Simulation summary

PBE0@PBE predicts that orthorhombic barium zinc fluoride(110) [Cmc2₁, No. 36] (thickness t = 12.1 Å) has an ionization potential (IP) of 8.54 eV. HSE06@PBE gives the (100) surface of cassiterite (tin(IV) oxide) (thickness t = 11.9 Å) an ionization potential (IP) of 9.33 eV. Experiment gives SnO2 (rutile, P42/mnm) an ionisation energy of 8.5 eV. rev-vdW-DF2 gives orthorhombic ordered Ge₀.₅Si₀.₅O₂(010) [Cmmm, No. 65] (thickness t = 6.2 Å) an ionization potential (IP) of 8.21 eV. PBE+D2 gives an atomically thin sheet of rhombohedral chromic chloride [R3̄, No. 148] (2-layer) an ionization potential (IP) of 6.58 eV. DFT (r2SCAN) predicts that the (010) surface of Ge4SSeTe2 [Cm] (10.0 Å film) has an ionization potential (IP) of 4.83 eV. DFT (PBE) predicts that the (100) surface of Zr4CAs4 [I4/mmm] (4.6 Å film) has an ionization potential (IP) of 4.34 eV. HSEsol gives an atomically thin sheet of hexagonal boron monophosphide [P6₃/mmc, No. 194] (number of layers: 1) an ionization potential (IP) of 5.44 eV. DFT (r2SCAN) predicts that an atomically thin sheet of 3R-moly disulfide (number of layers: 1) has an ionization potential (IP) of 6.14 eV. As measured, MoS2 (2H monolayer, P63/mmc) has an ionisation energy of 6.02 eV (monolayer, UPS).